First-principles data

LiRbO (space group Pnma) was studied in PBEsol, where its cell length a equals 6.477 angstrom, its b-axis lattice constant equals 3.497 angstrom, its lattice constant c equals 8.833 angstrom, its ρ$_{calc}$ equals 3.599 g cm⁻³, its mean nearest-neighbour (NN) spacing equals 2.205 angstrom and its mean Rb–neighbor distance (18 nearest neighbors) equals 3.302 angstrom. Experiment gives it a = 6.568, b = 3.518, c = 8.888 Å (diffraction, on the paper's own axes).

Within PBEsol, a W$_{Ta}$ center in NbTaN (space group P3m1) (substitution level 1/9) is found to have a cell length a of 3.099 angstrom, a lattice constant c of 4.783 angstrom, a ⟨d$_{NN}$⟩ (dopant site, 3-fold coordination) of 2.145 angstrom and a volume change per atom of -0.472 %.

Within PBE, TiTaSi$_{2}$ (space group Cmmm) is found to have a cell length a of 3.571 angstrom, a b-axis lattice constant of 4.560 angstrom and a lattice constant c of 7.540 angstrom.

Within PBEsol, ZnMgSe$_{2}$ (space group P3m1) is found to have a cell length a of 4.086 angstrom and a lattice constant c of 6.710 angstrom.

Within PBEsol, a Si$_{Sb}$ center (next to 3 Ge and 1 Hg) in HgGeSb$_{2}$ (space group R3m) (doped with 7.14% silicon) is found to have a cell length a of 4.406 angstrom, a lattice constant c of 21.96 angstrom, a ⟨d$_{NN}$⟩ (dopant site, 4-fold coordination) of 2.492 angstrom and a volume change per atom of -2.774 %.

Within r²SCAN, Si$_{5}$C$_{3}$Ge$_{2}$ (space group Cm) is found to have a cell length a of 11.48 angstrom, a b-axis lattice constant of 3.336 angstrom and a lattice constant c of 8.364 angstrom.

A Zn$_{Ag}$ center in AuAgF$_{4}$ (space group I4/mcm) (substitution level 1/4) was studied in LDA, where its cell length a equals 5.445 angstrom, its lattice constant c equals 10.43 angstrom, its ⟨d$_{NN}$⟩ (dopant site, 8-fold coordination) equals 2.163 angstrom and its volume change per atom equals -4.244 %.

Within r²SCAN, NbWMo (space group P3m1) is found to have a cell length a of 4.522 angstrom and a lattice constant c of 2.777 angstrom.

N substituting for O (next to 3 Nb) in B-Nb2O5 (space group C2/c) (1 in 20) was studied in PBEsol, where its cell length a equals 12.83 angstrom, its b-axis lattice constant equals 4.894 angstrom, its lattice constant c equals 5.571 angstrom, its ⟨d$_{NN}$⟩ (dopant site, 3-fold coordination) equals 2.113 angstrom and its volume change per atom equals 0.936 %.

A S$_{N}$ center in InN (space group F$\bar{4}$3m) (doped with 25% sulfur) was studied in PBE, where its cell length a equals 5.301 angstrom, its ⟨d$_{NN}$⟩ (dopant site, 4-fold coordination) equals 2.577 angstrom and its volume change per atom equals 15.52 %.

hexagonal perovskite MgCsCl$_{3}$ was studied in PBE, where its cell length a equals 7.457 angstrom, its lattice constant c equals 6.273 angstrom, its ρ$_{calc}$ equals 2.898 g cm⁻³, its mean nearest-neighbour (NN) spacing equals 2.764 angstrom and its separation of the closest pair of atoms equals 2.522 angstrom. Experimentally, it has a = 7.269, c = 6.187 Å and a density of 3.07 g/cm³ (hexagonal, CsNiCl3 type, single crystal, directly measured density).

B substituting for C (site 2 of 2) in Pb3C2Ge (space group P3m1) (12.5% B) was studied in r²SCAN, where its cell length a equals 3.941 angstrom, its lattice constant c equals 10.19 angstrom, its ⟨d$_{NN}$⟩ (dopant site, 4-fold coordination) equals 2.365 angstrom and its volume change per atom equals -0.178 %.

A Si$_{Ga}$ center in cubic GaN (substitution level 1/16) was studied in PBEsol, where its cell length a equals 4.495 angstrom, its ⟨d$_{NN}$⟩ (dopant site, 4-fold coordination) equals 1.787 angstrom and its volume change per atom equals -0.157 %.

A two-dimensional structure of GeSe was studied in PBE, where its cell length a equals 3.972 angstrom, its b-axis lattice constant equals 4.262 angstrom and its thickness between the outermost atoms equals 2.617 angstrom.

Within r²SCAN, Ti$_{2}$WNbO$_{8}$ (space group Cm) is found to have a cell length a of 9.885 angstrom, a b-axis lattice constant of 3.803 angstrom and a lattice constant c of 7.972 angstrom.

Cu substituting for Hf in monoclinic HfO2 (space group P21/c) (1 in 8) was studied in PBEsol, where its cell length a equals 5.090 angstrom, its b-axis lattice constant equals 5.121 angstrom, its lattice constant c equals 5.277 angstrom, its ⟨d$_{NN}$⟩ (dopant site, 7-fold coordination) equals 2.132 angstrom and its volume change per atom equals -0.909 %.

Within r²SCAN, Rb (space group Im-3m) is found to have a cell length a of 5.746 angstrom. Measurements on it find a = 5.585 Å (bcc, not marked as room temperature, probably low temperature).

TiO2 (space group P63/mmc) was studied in PBEsol, where its cell length a equals 5.903 angstrom, its lattice constant c equals 9.622 angstrom, its ρ$_{calc}$ equals 1.827 g cm⁻³, its mean nearest-neighbour (NN) spacing equals 1.806 angstrom and its mean Ti–neighbor distance (4 nearest neighbors) equals 1.806 angstrom. Experiment gives TiO2 (phase not stated) a density of 4.24 g/cm³ (given as specific gravity).

Within PBE, NiCo$_{2}$Fe$_{3}$ (space group P$\bar{3}$m1) is found to have a cell length a of 4.023 angstrom, a lattice constant c of 4.939 angstrom, a ρ$_{calc}$ of 8.252 g cm⁻³, a mean nearest-neighbour (NN) spacing of 2.457 angstrom and a separation of the closest pair of atoms of 2.451 angstrom.

Within PBEsol, Ta$_{3}$Hf$_{2}$C$_{5}$ (space group C2/m) is found to have a cell length a of 10.56 angstrom, a b-axis lattice constant of 3.183 angstrom and a lattice constant c of 7.801 angstrom.

PdTa$_{2}$S$_{6}$ (space group C2/m) was studied in PBE+D3(BJ), where its cell length a equals 11.59 angstrom, its b-axis lattice constant equals 3.245 angstrom, its lattice constant c equals 9.840 angstrom, its ρ$_{calc}$ equals 6.533 g cm⁻³, its mean nearest-neighbour (NN) spacing equals 2.400 angstrom and its lattice parameter β (conventional cell) equals 114.8 °. Experiment gives PdTa2S6 (C2/m) a = 11.787, b = 3.272, c = 9.971 Å (diffraction, on the paper's own axes).

A Si$_{As}$ center (site 3 of 8) in As$_{4}$P (space group Cm) (substitution level 1/24) was studied in PBE+D3(BJ), where its cell length a equals 13.39 angstrom, its b-axis lattice constant equals 3.701 angstrom, its lattice constant c equals 9.158 angstrom, its ⟨d$_{NN}$⟩ (dopant site, 3-fold coordination) equals 2.460 angstrom and its volume change per atom equals -1.299 %.

Within PBEsol, FeCo (space group Imma) is found to have a cell length a of 2.796 angstrom, a b-axis lattice constant of 3.966 angstrom, a lattice constant c of 7.968 angstrom, a ρ$_{calc}$ of 8.627 g cm⁻³, a mean nearest-neighbour (NN) spacing of 2.422 angstrom and a separation of the closest pair of atoms of 2.422 angstrom. Experimentally, FeCo (wairauite, Pm-3m) has a density of 8.2 g/cm³.

A Mg$_{Sc}$ center (site 2 of 2) in SnAu$_{2}$Sc$_{2}$Ge (space group P$\bar{4}$m2) (substitution level 1/8) was studied in r²SCAN, where its cell length a equals 4.497 angstrom, its lattice constant c equals 6.333 angstrom, its ⟨d$_{NN}$⟩ (dopant site, 4-fold coordination) equals 2.707 angstrom and its volume change per atom equals -0.067 %.

RuMo (space group P$\bar{6}$m2) was studied in r²SCAN, where its cell length a equals 2.753 angstrom, its lattice constant c equals 4.427 angstrom, its ρ$_{calc}$ equals 11.26 g cm⁻³, its mean nearest-neighbour (NN) spacing equals 2.725 angstrom and its separation of the closest pair of atoms equals 2.725 angstrom.

PbAl$_{2}$CaSi (space group P3m1) was studied in PBE, where its cell length a equals 4.345 angstrom, its lattice constant c equals 7.485 angstrom, its ρ$_{calc}$ equals 4.470 g cm⁻³, its mean nearest-neighbour (NN) spacing equals 2.701 angstrom and its separation of the closest pair of atoms equals 2.539 angstrom.

Within LDA, SnS$_{2}$ (space group I$\bar{4}$2d) is found to have a cell length a of 5.358 angstrom, a lattice constant c of 10.43 angstrom, a ρ$_{calc}$ of 4.055 g cm⁻³, a mean nearest-neighbour (NN) spacing of 2.396 angstrom and a separation of the closest pair of atoms of 2.396 angstrom. Measurements on SnS2 (hexagonal, P-3m1) find a density of 4.5 g/cm³.

Within PBEsol, chalcopyrite CdGeAs$_{2}$ is found to have a cell length a of 5.940 angstrom, a lattice constant c of 11.33 angstrom, a ρ$_{calc}$ of 5.564 g cm⁻³, a mean nearest-neighbour (NN) spacing of 2.494 angstrom and a mean Cd–neighbor distance (4 nearest neighbors) of 2.620 angstrom. Experiment gives it a = 5.943 Å and a density of 5.6 g/cm³ (chalcopyrite, pycnometric).

Within PBEsol, a Cd$_{Al}$ center in Al$_{2}$CuCo (space group P4/mmm) (substitution level 1/16) (remark: doubtful: the cells may be in different spin or electronic states, so their differences needn't come from the stated change) is found to have a cell length a of 2.863 angstrom, a lattice constant c of 5.983 angstrom, a ⟨d$_{NN}$⟩ (dopant site, 14-fold coordination) of 2.738 angstrom and a volume change per atom of 1.819 %.

TaSi (space group P6$_{3}$/mmc) was studied in LDA, where its cell length a equals 4.338 angstrom, its lattice constant c equals 4.926 angstrom, its ρ$_{calc}$ equals 8.649 g cm⁻³, its mean nearest-neighbour (NN) spacing equals 2.463 angstrom and its separation of the closest pair of atoms equals 2.463 angstrom.

ilmenite SnCdO$_{3}$ (space group R$\bar{3}$) was studied in PBEsol, where its cell length a equals 5.475 angstrom, its lattice constant c equals 14.93 angstrom, its ρ$_{calc}$ equals 7.173 g cm⁻³, its mean nearest-neighbour (NN) spacing equals 2.087 angstrom and its mean Cd–neighbor distance (6 nearest neighbors) equals 2.335 angstrom. In experiments on it, a = 5.453, c = 14.96 Å (ilmenite, 298 K). In experiments on SnCdO3 (perovskite type, Pnma), the density is 7.615 g/cm³ (X-ray cell volume).

Within PBEsol, a Nb$_{W}$ center in MoWN$_{2}$ (space group P$\bar{3}$m1) (substitution level 1/9) is found to have a cell length a of 2.833 angstrom, a lattice constant c of 5.693 angstrom, a ⟨d$_{NN}$⟩ (dopant site, 6-fold coordination) of 2.179 angstrom and a volume change per atom of 0.350 %.